| compound | space group | system | functional | remark | result | experimental value |
|---|---|---|---|---|---|---|
| KGaCuAs₂ | P-4m2 | - | PBEsol | doubtful | electronic density of states near the Fermi level (within about 0.2 eV) 0.190 states/eV per atom | - |
| 2H-GaAs | - | +1.5% biaxial strain in the (0001) plane | Tersoff (force field) | - | ΔE vs. the undeformed cell 4.222 meV per atom; mean in-plane stress σ_∥ (positive = tensile) 1.965 GPa | - |
| YAl₅N₆ | P2/m | - | PBEsol | - | mean bond length between the Al site and its 6 nearest neighbours 2.083 Å | - |
| SnSe₂ | P4₂/mnm | - | PBE | - | min. optical phonon freq. at Γ (imag. as negative) -69.64 cm^-1 | - |
| CsIF₂ | R-3m | - | PBEsol | - | formation energy -1.93 eV/atom | - |
| Pb₂InVO₆ | Pmm2 | +1% biaxial strain in the (001) plane | rev-vdW-DF2 | - | cell volume per atom 14.8 Å³/atom | - |
| ordered Ga₀.₅Al₀.₅N | P3m1 | - | PBEsol | - | calculated electronic band gap 2.81 eV | - |
| α-quartz GeO₂ | - | +1.5% biaxial strain in the (11-20) plane | PBE | - | cell volume per atom 14.6 Å³/atom | unstrained GeO2 (P3221): volume = 13.53 Å³/atom (diffraction) |
| Sn3SSe2 | Cmmm | +3.6% shear strain between [100] and [001] | PBEsol | - | avg. NN distance r_NN 2.919 Å; shortest Se–X distance (X in the first shell) 2.938 Å; d_max from Se to its first coordination shell 3.024 Å | - |
| CoMn₃B₂ | Fmm2 | - | PBE | - | formation energy -0.33 eV/atom | - |
| ordered GeS₀.₂₅Se₀.₅Te₀.₂₅ | Pm | +1% uniaxial strain along [010] | HSE06@PBE | - | calculated electronic band gap 0.85 eV | - |
| CdZn₂SSe₂ | P3m1 | at 1.5 GPa | GW (G0W0@PBE) | - | calculated electronic band gap 2.04 eV | - |